Calculations on trigonal ordered AlAs$_{0.5}$Sb$_{0.5}$ (P3m1) (ε = +2% along [1-100], all other strain components zero) with PBEsol0 yield a calculated smallest direct gap of 1.608 eV.
Calculations on monoclinic ordered InSe$_{0.25}$S$_{0.75}$ (Pm) with PBE+D3(BJ) yield a calculated band gap of 0.59 eV.
With DFT (PBE), we obtain for rhombohedral Na$_2$HCl (R-3m) ((10-10) in-plane biaxial strain of -1%) a strain normal to the (10-10) plane of 0.820 %.
Calculations on orthorhombic Ba$_2$FeVO$_6$ (Pmm2) ((100) in-plane biaxial strain of -3%) with PET-OMat-S (machine-learned potential) yield an energy relative to the unstrained cell of 13.88 meV/atom and a mean in-plane stress, positive in tension of -6.101 GPa.
Calculations on pyrite-type CdS2 (Pa-3) (+3% uniaxial strain along [111]) with optB88-vdW yield a calculated band gap of 1.03 eV.
Calculations on cubic GaAs with DFT (PBEsol) yield a Poisson's ratio (Hill average) of 0.242, a Vickers hardness (empirical estimate) of 6.520 GPa, a longitudinal speed of sound in a polycrystal of 4.896 km/s, a transverse speed of sound in a polycrystal of 2.857 km/s and an elastic Debye temperature of 333.2 K. In the lab, it shows a Poisson's ratio of 0.244 (isotropic average of measured elastic constants), a Knoop hardness of 750 kgf/mm² (300 K), a longitudinal speed of sound of 5.24 km/s, a transverse speed of sound of 3.35 km/s (single crystal, 300 K, piezoelectrically active shear mode) and a Debye temperature of 362 K (273.2 K, calorimetric).
With DFT (PBE), we obtain for monoclinic Fe$_3$CoB$_4$ (Pm) (+3% uniaxial deformation along [010]) a longest distance from Co to its first shell of neighbours of 2.146 Å and a mean transverse strain of -1.128 %.
With WC, we obtain for As2 Eu1 Ni1 Pd1 (No. 129) (cell parameters taken from EuPdPtAs₂) a magnetic moment of 1.37 μB per atom.
Calculations on trigonal ordered MgBr$_{1.5}$I$_{0.5}$ (P3m1) (+3% uniaxial deformation along [11-20]) with GW (G₀W₀@PBE) yield a calculated band gap of 4.66 eV.
Calculations on rhombohedral V$_3$BiSb (R-3m) ((0001) in-plane biaxial strain of -0.5%) with PET-OMat-S (machine-learned potential) yield a volume of 18.4 Å³ per atom.
Calculations on cubic perovskite AlBiO$_3$ with DFT (PBE) yield a volume of 10.9 Å³ per atom.
Calculations on monoclinic SnPtS$_4$ (C2/m) with DFT-LDA yield a volume of 19.7 Å³ per atom.